Within DFT (PBE), Ga3NAs2 (space group I-4m2) is found to have a B_0 of 80 GPa.
SiGe (space group P3m1) was studied in Tersoff (force field), where its B_0 equals 86 GPa.
Within MACE-MPA-0 (machine-learned potential), CsAu₃Se₂ (space group P-3m1) (same cell size and shape as RbAu₃Se₂) is found to have a B_0 of 12 GPa.
Within MACE-MPA-0 (machine-learned potential), Ti3VO8 (space group Cm) is found to have a B_0 of 153 GPa.
Hg2BeSTe2 (space group Imm2) was studied in DFT (PBEsol), where its B_0 equals 53 GPa.
When Al (Fm-3m) is measured, the bulk modulus is 75.2 GPa. Within r2SCAN meta-GGA, dhcp Al is found to have a B_0 of 92 GPa.
MoPb₂ (space group P6₂22) was studied in DFT (PBEsol), where its B_0 equals 105 GPa.
Within SevenNet-l3i5 (machine-learned potential), HfNbCN (space group C2) is found to have a B_0 of 252 GPa.
ScAlP2 (space group P3m1) was studied in PET-OMat-S (machine-learned potential), where its B_0 equals 67 GPa.
Tl₂InBr₃ (space group Cmmm) was studied in PET-MAD-S 1.6 (machine-learned potential), where its B_0 equals 20 GPa.
Within MACE-MPA-0 (machine-learned potential), NiPt2 (space group Fm-3m) is found to have a B_0 of 176 GPa.
In₃Al₃N₅P (space group P3m1) was studied in PET-OMAD-S (machine-learned potential), where its B_0 equals 133 GPa.
In experiments on ZnSe (F-43m), the bulk modulus is 64.57 GPa. zinc-blende ZnSe (space group F-43m) was studied in DFT-LDA, where its B_0 equals 72 GPa.
Within PW91, L12 PdCu₃ (space group Pm-3m) is found to have a B_0 of 160 GPa.
When Co (Fm-3m) is measured, the bulk modulus is 182 GPa (300 K). fcc Co was studied in SevenNet-0 (machine-learned potential), where its B_0 equals 122 GPa.
Within MACE-MPA-0+D3(BJ) (machine-learned potential), YLuO₃ (space group R32) is found to have a B_0 of 149 GPa.
NbZrCN (space group P4/mmm) was studied in PET-OMAD-S (machine-learned potential), where its B_0 equals 258 GPa.
As measured, GaAs (F-43m) has a bulk modulus of 78 GPa (single crystal, undoped, ultrasound). GaAs (space group P63mc) (on the lattice of InAs) was studied in GFN1-xTB (tight binding), where its B_0 equals 26 GPa.
CsLiO (space group P63/mmc) was studied in optB88-vdW, where its B_0 equals 43 GPa.
Within GFN1-xTB (tight binding), CSi7 (space group Pm) is found to have a B_0 of 93 GPa.
In experiments on InP (F-43m), the bulk modulus is 71 GPa (from measured elastic constants). Within DFT (PBEsol), wurtzite InP is found to have a B_0 of 67 GPa.
Within CHGNet 0.3.0 (machine-learned potential), V3GeS4O (space group P-6m2) is found to have a B_0 of 84 GPa.
Experimentally, SiC (P63mc) has a bulk modulus of 222 GPa (6H, ceramic, representative of fully dense polycrystal). 6H-SiC (space group P6₃mc) (relaxed from P63mc polymorph 2) was studied in GFN1-xTB (tight binding), where its B_0 equals 204 GPa.
Within PET-OMat-S (machine-learned potential), CsSnClI₂ (space group Pmmm) is found to have a B_0 of 15 GPa.